Calculated properties

With DFT-r2SCAN, we obtain for tetragonal Co4 Rh5 Zn1 (P4/mmm, tetragonal) an E_form of -0.06 eV atom⁻¹.

Calculations on tetragonal Ga5 Lu1 Ni1 (P4/mmm, tetragonal) ((001) plane strained biaxially by +4.5%) with DFT-PBEsol yield an electronic density of states near the Fermi level (within about 0.2 eV) of 0.393 states/eV per atom, an elastic strain energy of 32.77 meV per atom and a half-trace of the in-plane stress tensor (compression negative) of 6.620 GPa.

With DFT-PBEsol, we obtain for tetragonal Co1 Cu4 (P42/m, tetragonal) (same cell size and shape as PdCu4) a magnetic moment per atom of 0.28 μB/atom.

With DFT-r2SCAN, we obtain for tetragonal Al1 Ga1 O1 Sc6 (P42/mmc, tetragonal) a ρ of 3.745 g/cm^3, a mean nearest-neighbor separation of 2.387 Å, a unit cell dimension a of 6.214 Å and a cell length c of 8.783 Å.

Calculations on tetragonal Co1 Cu5 Pt2 (I4/mmm, tetragonal) (same cell size and shape as CoPt2Ni5) with DFT-r2SCAN (remark: doubtful) yield a spin polarization near the Fermi level of -12.56 %.

With DFT-PBEsol, we obtain for rhombohedral Au1 F6 Mn1 (R-3, rhombohedral) a magnetic moment per atom of 0.25 μB/atom.

With PET-OMat-S (machine-learned potential), we obtain for tetragonal Cr1 Mn8 V1 Zr6 (I4/mmm, tetragonal) a bulk elastic modulus of 100 GPa.

Calculations on TiAl3-type VPt3 (antiferromagnetic order between adjacent (001) planes) with DFT-PBEsol yield a magnetic moment per atom of 0.00 μB/atom. In experiments on VPt3 (I4/mmm), the saturation moment per atom is 0.025 μB (4.2 K, high-field magnetization to 150 kOe).

With SCC-DFTB+LJ (tight binding), we obtain for C18H14O2S2 (P-1) (at 1 GPa) (remark: doubtful) a conduction-band effective mass of 3.66 mₑ.

With DFT-PBEsol, we obtain for purple plague (AuAl2) (ε = +2% along [110], all other strain components zero) an electronic density of states near the Fermi level (within about 0.2 eV) of 0.307 states/eV per atom, an average electron speed at the Fermi level of 10.77 10⁵ m/s, an elastic strain energy of 3.506 meV per atom and a uniaxial stress σ (positive in tension) of 3.189 GPa.

Calculations on rhombohedral Ba3 La3 O9 Y1 (R3, rhombohedral) with DFT-PBEsol yield an E_form of -3.17 eV atom⁻¹.

Calculations on AuCu5Sn6 (C2/m) with PET-MAD-S 1.6 (machine-learned potential) yield a cell volume per atom of 19.4 Å3/atom.

Calculations on HfPoSe4 (P2/m) with LAK (remark: doubtful) yield a conduction-band effective mass of 0.30 mₑ.

Calculations on monoclinic S4 Te1 Zr1 (P2/m, monoclinic) with HSE06+D3(BJ) yield a calculated direct band gap of 1.579 eV.

Calculations on rhombohedral Ni2 Pd1 Y4 Zn1 (R-3m, rhombohedral) with MACE-MPA-0 (machine-learned potential) yield a bulk elastic modulus of 75 GPa.

With r²SCAN+D3(BJ), we obtain for monoclinic C6H6Se4 (P21, monoclinic) (external pressure of 1 GPa) a conduction-band effective mass of 2.17 mₑ.

Calculations on O1-nickel(IV) oxide (P-3m1, trigonal) with r²SCAN+D3(BJ) yield a conduction-band effective mass of 0.80 mₑ.

With DFT-r2SCAN, we obtain for orthorhombic Ag1 In5 Y6 (Cmmm, orthorhombic) (uniaxial strain ∥ [001]: -0.8%) a d_max from Y to its first coordination shell of 3.810 Å.

With rev-vdW-DF2, we obtain for tetragonal Ag1 Ni1 Ti4 (P4/mmm, tetragonal) ((110) plane strained biaxially by +1%) an electronic density of states near the Fermi level (within about 0.2 eV) of 0.742 states/eV per atom.

With PBEsol+DMFT, we obtain for NiAuPd3Ga (P-6m2) a maximum dynamically screened moment of a d shell in the paramagnetic state of 0.314 μB, a max. instantaneous d moment of 1.021 μB and a mass enhancement m*/m of 1.543.

With DFT (LDA), we obtain for MgPb3Se2Te2 (Cmmm) a cell volume per atom of 28.2 Å3/atom.

Calculations on rhombohedral Ba4 Bi1 O6 (R-3c, rhombohedral) (biaxially strained by +2.4% in the (10-10) plane, cell otherwise fixed) with BLYP yield an electronic density of states near the Fermi level (within about 0.4 eV) of 0.236 states/eV per atom.

Calculations on tetragonal Al1 N7 Sc6 (I4/mmm, tetragonal) (external pressure of 3 GPa) with DFT-HSE06 yield a calculated direct band gap of 0.967 eV.

Calculations on monoclinic Co3 Fe1 Pt1 (P21/m, monoclinic) (external pressure of 4 GPa) with DFT-HSE06 yield a calculated band gap of 0.00 eV.

Calculations on trigonal Ca2 H2 O3 (P-3m1, trigonal) with r²SCAN+rVV10 yield a conduction-band effective mass of 0.52 mₑ.

Calculations on SrMgSi (Pnma) (+2% uniaxial strain along [100]) with DFT-HSE06 yield a unit cell dimension a of 7.960 Å, a b lattice parameter of 4.583 Å, a cell length c of 8.411 Å, a ρ of 3.031 g/cm^3, a mean nearest-neighbor separation of 2.940 Å and a shortest Mg–neighbor distance in the first coordination shell of 2.778 Å.

With PBEsol+U, we obtain for orthorhombic Cu1 F6 Sr2 (Cmce, orthorhombic) (uniaxial strain ∥ [100]: +1%) a magnetic moment per atom of 0.11 μB/atom.

With DFT-PBEsol, we obtain for monoclinic Cd3 Pb3 Se2 Te4 (Cm, monoclinic) a calculated direct band gap of 0.894 eV.

Calculations on tetragonal Au3 Cu1 (I4/mmm, tetragonal) with MACE-MPA-0 (machine-learned potential) yield a bulk elastic modulus of 136 GPa.

With HISS, we obtain for monoclinic Mn6 Sn1 Zn1 (Pm, monoclinic) (external pressure of 4 GPa) (remark: doubtful: the cells may be in different spin or electronic states, so their differences needn't come from the stated change) an electronic density of states near the Fermi level (within about 0.2 eV) of 0.309 states/eV per atom, a spin polarization near the Fermi level of 5.01 % and a max. atomic spin moment m_s of 3.997 μB.

With DFT-r2SCAN, we obtain for trigonal B1 In1 P1 Sb1 (P3m1, trigonal) (uniaxial strain ∥ [1-100]: -2.4%) a unit cell dimension a of 3.839 Å, a cell length c of 6.643 Å, a ρ of 5.368 g/cm^3, a mean nearest-neighbor separation of 2.194 Å, a shortest Sb–neighbor distance in the first coordination shell of 2.339 Å and a d_max from Sb to its first coordination shell of 2.374 Å.

With SevenNet-0 (machine-learned potential), we obtain for monoclinic Al1 Co1 Ni1 Si2 (P2/c, monoclinic) an E_form of -0.52 eV atom⁻¹.